revPBE gives trigonal InAl$_{2}$Bi$_{3}$ (P3m1) a V/N of 36.2 A^3/atom. GFN1-xTB (tight binding) predicts that SiGe (P63/mmc) has a V/N of 18.6 A^3/atom. PET-OMat-S (machine-learned potential) predicts that tetragonal WSeO$_{6}$ (P4/mmm) has a V/N of 13.6 A^3/atom. SevenNet-l3i5 (machine-learned potential) predicts that rhombohedral ZnIn$_{2}$HfO$_{6}$ (R$\bar{3}$) has a V/N of 13.0 A^3/atom. PBEsol gives hexagonal Hf$_{2}$P (P$\bar{6}$2m) ((0001)-plane biaxial strain: -3%) a V/N of 16.8 A^3/atom. PBEsol gives EuZrO2Cl2 (P4mm) a V/N of 16.7 A^3/atom. MACE-MPA-0 (machine-learned potential) gives rhombohedral LiFe$_{6}$Ga$_{4}$ (R$\bar{3}$m) ((0001)-plane biaxial strain: -1.5%) a V/N of 13.1 A^3/atom. PET-OMAD-S (machine-learned potential) predicts that Ta3VO10 (Pm) has a V/N of 13.3 A^3/atom. PBEsol predicts that trigonal Cu$_{2}$SSe (P3m1) ((0001)-plane biaxial strain: -1.5%) has a V/N of 17.3 A^3/atom. SevenNet-0 (machine-learned potential) predicts that cubic PtNiSi (F$\bar{4}$3m) ((110)-plane biaxial strain: +3%) has a V/N of 14.4 A^3/atom. SevenNet-l3i5 (machine-learned potential) gives CuPt-ordered In2PAs (R3m) a V/N of 28.0 A^3/atom. PBE gives tetragonal Pb$_{2}$STe (P4/mmm) a V/N of 31.6 A^3/atom. MACE-MPA-0 (machine-learned potential) predicts that Bi2TiAlO6 (P4/mmm) has a V/N of 11.8 A^3/atom. PBEsol gives orthorhombic GeSi$_{2}$ (Imm2) ((001)-plane biaxial strain: +0.8%) a V/N of 21.0 A^3/atom. PBEsol predicts that GeSi5C5Sn (R3) (-2% biaxial strain in the (0001) plane) has a V/N of 12.4 A^3/atom. SevenNet-0 (machine-learned potential) predicts that tetragonal Sc$_{2}$InN$_{3}$ (I4/mmm) (-0.75% strain applied along the [001] axis) has a V/N of 11.9 A^3/atom. PBE gives InAl5 (P2/m) (+1.2% uniaxial strain along [001]) a V/N of 18.5 A^3/atom. AM05 predicts that Tl3SbBr6 (Fm-3m) (at 6 GPa) has a V/N of 32.5 A^3/atom. SevenNet-0 (machine-learned potential) gives rhombohedral NiFe (R$\bar{3}$m) a V/N of 11.3 A^3/atom. Experimentally, NiFe (P4/mmm) has a volume of 11.49 Å³/atom (diffraction). PET-OMat-S (machine-learned potential) predicts that tetragonal HfTi$_{3}$S$_{8}$ (P4/mmm) (at 5 GPa) has a V/N of 17.6 A^3/atom. PET-OMat-S+D3(BJ) (machine-learned potential) gives monoclinic In$_{3}$Sb$_{3}$SeTe$_{8}$ (Cm) ((001)-plane biaxial strain: -0.8%) a V/N of 29.9 A^3/atom. PBEsol predicts that breithauptite (nickel monoantimonide) has a V/N of 16.8 A^3/atom. Experimentally, NiSb (P63/mmc) has a volume of 17.28 Å³/atom (diffraction). MACE-MPA-0 (machine-learned potential) gives orthorhombic YSbO$_{4}$ (Cmmm) (at 7.5 GPa) a V/N of 13.2 A^3/atom. PBEsol gives tetragonal Ba$_{2}$ZrHfO$_{6}$ (P4/mmm) a V/N of 14.5 A^3/atom. PBEsol predicts that Ti2SnO6 (C222) has a V/N of 20.9 A^3/atom. PBEsol predicts that trigonal AlBN$_{2}$ (P3m1) (-1.2% strain applied along the [0001] axis) has a V/N of 8.2 A^3/atom. PET-OMat-S (machine-learned potential) gives monoclinic Th$_{2}$Sb$_{2}$TeSe (P2$_{1}$/m) (at 3 GPa) a V/N of 27.4 A^3/atom. MACE-MPA-0 (machine-learned potential) gives orthorhombic MgZr$_{2}$O$_{5}$ (Cmcm) ((001)-plane biaxial strain: +1.5%) a V/N of 14.3 A^3/atom. PBE gives Cr3Si (Pm-3n) a V/N of 11.5 A^3/atom. Experimentally, Cr3Si (Pm-3n) has a volume of 11.81 Å³/atom (diffraction). r2SCAN predicts that trigonal Cd$_{2}$HgZnS$_{4}$ (P3m1) ((0001)-plane biaxial strain: +1.6%) has a V/N of 24.5 A^3/atom. PBEsol gives trigonal PbZnSe$_{2}$ (P3m1) a V/N of 29.0 A^3/atom. PBEsol gives orthorhombic Pb$_{2}$ZrSnO$_{6}$ (Pmm2) a V/N of 14.1 A^3/atom.